Calculated properties

Formula, Symmetry, System, Theory, Result, expt.
CsTl(NO3)2, P-6m2, -, r²SCAN, mass per unit volume 4.22 g/cm³; energy above the lowest-energy combination of other phases 41 meV atom⁻¹; cohesive energy E_c 3.73 eV atom⁻¹, -
AuBaO2, "P4/mmm, No. 123", -, r2SCAN+rVV10, total magnetic moment per atom 0.0 μB/atom, -
Mg2PdIn, P4/mmm, -, r2SCAN+rVV10, average volume per atom 18 A^3/atom, -
Ti2BeN3, "P63mc, No. 186", -, "r2SCAN+rVV10, from the optical spectrum", plasma frequency ω_p of the free electrons 3.85 eV, -
NaMgAs, P4/nmm, temperature: 300, "self-consistent phonons (a learned potential corrected by PBEsol, on DFT's structure as the potential relaxed it when warm)", "lowest static phonon frequency in the supercell at 300 K from SCPH with a PBEsol-corrected machine-learning potential 37 cm⁻¹; static SCPH frequency of the lowest cell-doubling mode at 300 K with a PBEsol-corrected potential 37 cm⁻¹; lowest optical phonon frequency at Γ in the static limit at 300 K from SCPH with a PBEsol-corrected interatomic potential 81 cm⁻¹; lowest static ω_opt(Γ) if that mode is polar (SCPH, 300 K, PBEsol-corrected potential) 81 cm⁻¹; degree of anharmonicity at 300 K from SCPH with a PBEsol-corrected machine-learning potential 0.25; V(300 K) from SCPH with a PBEsol-corrected MLIP 23.26 A^3/atom", volume = 23.26 Å³/atom (diffraction)
Al2Ru2Si, "P-3m1, No. 164", -, r²SCAN, formation energy per atom -0.5 eV atom⁻¹, -
CuNa2KO2, "I4mm, No. 107", element: Cu, r²SCAN, V_zz(Cu) -10.73 10²¹ V/m²; EFG asymmetry parameter η at Cu 0.00; ⁶³Cu quadrupole coupling constant 57.09 MHz; zero-field ⁶³Cu NQR line frequency 28.55 MHz, -
rock-salt PbTe, Fm-3m, -, "PBEsol, of the electrons alone, at long wavelengths", refr. index 5.510; birefringence Δn 0.000, "refractive index = 5.5 (at 10600 nm, 298 K)"
BiNa3S4, "I-43m, No. 217", -, r²SCAN, average volume per atom 24 A^3/atom, -
PtZnSn, F-43m, -, r2SCAN+rVV10, mass per unit volume 10.88 g/cm³; energy above the lowest-energy combination of other phases 19 meV atom⁻¹; cohesive energy E_c 4.24 eV atom⁻¹; electronic density of states at the Fermi level N(E_F) 0.36 per eV per atom, -
UCs2O4, "I4/mmm, No. 139", -, "r2SCAN, of the electrons alone, at long wavelengths", refr. index 1.950; birefringence Δn 0.204, -
FeAgK2F6, "Fm-3m, No. 225", -, "r2SCAN+U, at 0 K, by one route", spontaneous electric polarisation (P_s) 0.0 μC cm⁻², -